{"formula": "Bi3Sb", "sg": "#8", "xc": "WC", "computed band gap [eV]": 0.00}
{"formula": "TiVP2", "sg": "#44", "case": "+0.8% equibiaxial strain in (010)", "xc": "DFT (PBE)", "computed band gap [eV]": 0.00}
{"formula": "La2InGaO6", "sg": "#146", "xc": "SCAN", "computed band gap [eV]": 3.81}
{"formula": "InGaAsCl", "sg": "R3m", "xc": "PBE0@PBE", "computed band gap [eV]": 2.21}
{"formula": "K2CuSb", "sg": "#63", "case": "+2% equibiaxial strain in (001)", "xc": "PBE0", "computed band gap [eV]": 2.37}
{"formula": "CrMoN2", "sg": "#194", "xc": "optB88-vdW", "computed band gap [eV]": 0.00}
{"formula": "Bi3SbO7", "sg": "P-1", "observed": "band gap = 2.71 eV (powder, UV-vis diffuse reflectance)", "xc": "DFT (PBE)", "computed band gap [eV]": 2.19}
{"formula": "NaMoO2", "sg": "#166", "case": "+1.5% equibiaxial strain in (11-20)", "xc": "DFT (PBEsol)", "computed band gap [eV]": 0.00}
{"formula": "HfZrO4", "sg": "P-4m2", "case": "+2.4% biaxial strain in the (001) plane, other dimensions held", "xc": "HSE06+D3(BJ)", "computed band gap [eV]": 5.59}
{"formula": "LiNbSe3", "sg": "#167", "case": "under 2 GPa", "xc": "DFT (PBE)", "computed band gap [eV]": 0.00}
{"formula": "TlNaH2O2", "sg": "#6", "xc": "mBJ", "computed band gap [eV]": 3.20}
{"formula": "B33 ZrNi", "case": "-1.6% equibiaxial strain in (001)", "observed": "unstrained ZrNi (CrB type, Cmcm): band gap = 0 eV (a metal, no gap)", "xc": "DFT (PBEsol)", "computed band gap [eV]": 0.00}